Calculated properties

## AsPSTe2 (C2/m)
rVV10 results
calculated band gap: 0.40 eV

## (010) NbPdSi surface (Pnma), 9.4 Å film
HSE06 results
calculated band gap: 0.00 eV

## GaIn3Te4, two-dimensional structure
HSE06 results
calculated band gap: 1.99 eV

## Rh8W, (110)-oriented film, about 11 Å thick ({100} on the underlying cubic axes)
HSE06 results
calculated band gap: 0.00 eV

## Zr2AuB2 (Cmmm), (110) surface, 9.1 Å film
HSE06 results
calculated band gap: 0.00 eV

## (10-10) Sc3Si2Zn4 surface (P-62m), 16.7 Å film
HSE06 results
calculated band gap: 0.00 eV

## (0001) F6MgMn2 surface (R-3), 5.1 Å film
PBEsol results
calculated band gap: 2.42 eV

## (100) HfSi2Ti2 surface (P4/mbm), 6.9 Å film
HSE06 results
calculated band gap: 0.00 eV

## AuBi (Fddd), (001) surface, 11.6 Å film
HSE06 results
calculated band gap: 0.00 eV

## (100) Al5Ni2TaTi2 surface (P4/mbm), 17.2 Å film
HSE06 results
calculated band gap: 0.00 eV

## BaSr4Ca8 (C2/m), (100) surface, 6.3 Å film
r²SCAN results
calculated band gap: 0.00 eV

## (001) Ag3Au4Sn2 surface (C2/m), 17.1 Å film
PBEsol results
calculated band gap: 0.00 eV

## Nb8Ta, (100)-oriented film, about 10 Å thick, with Cr for the outermost Nb
PBEsol results
calculated band gap: 0.00 eV

## MgPbSeTe (P-1)
HSE06 results
calculated band gap: 1.07 eV

## (100) BaO2Y2 surface (I4/mmm), 7.9 Å film
v2-sregTM results
calculated band gap: 0.00 eV

## CrNb4Si3, (101)-oriented film, about 9 Å thick, with V for the outermost Nb
HISS results
calculated band gap: 0.00 eV

## (11-20) AsPSb2Zr4 surface (P-3m1), 9.6 Å film
PBEsol results
calculated band gap: 0.00 eV

## CdTe (P42/mnm), (001) surface, 11.5 Å film
HSE12+SOC results
calculated band gap: 2.20 eV
measured: bulk CdTe (phase not stated): band gap = 1.5 eV (rounded value)

## MgBeZn2Te4 (P3m1), (11-20) surface, 8.5 Å film
HISS results
calculated band gap: 3.50 eV

## Fe4S4Se3Te (Cm)
PBEsol results
calculated band gap: 0.20 eV

## (110) rutile ruthenium dioxide surface, 6.3 Å film
HSEsol results
calculated band gap: 0.00 eV
measured: bulk RuO2 (rutile, P42/mnm): band gap = 0 eV (metallic, no gap)

## Ge2Sb3ScTe8 (Cm), two-dimensional structure, 2 layers
HSE06 results
calculated band gap: 0.00 eV

## calcium plumbate (Ca2PbO4) (Fmmm)
HSE06 results
calculated band gap: 2.84 eV
measured: Ca2PbO4 (orthorhombic, Pbam): band gap = 2.94 eV (powder)

## Se6Ti2V (C2/m), two-dimensional structure, 2 layers
HSE06+D3(BJ) results
calculated band gap: 0.00 eV

## HfS4Ti (C2/m), two-dimensional structure, 1 layer
LDA results
calculated band gap: 0.36 eV

## Al3GaN3Sb (P3m1)
HISS+SOC results
calculated band gap: 0.00 eV

## (010) MoV3 surface (Cmcm), 8.4 Å film
r2SCAN+SOC results
calculated band gap: 0.00 eV

## MgS (I-43m)
PBEsol results
calculated band gap: 3.29 eV

## (100) ScZn5Zr2 surface (I4/mmm), 11.1 Å film
HISS results
calculated band gap: 0.00 eV

## (010) Cs4O4Rh surface (C2/m), 6.6 Å film
HISS results
calculated band gap: 2.64 eV

## Mg3Hf3Zr (P63/m)
N12 results
calculated band gap: 0.00 eV

## PbRuSn (Ima2)
HISS results
calculated band gap: 0.00 eV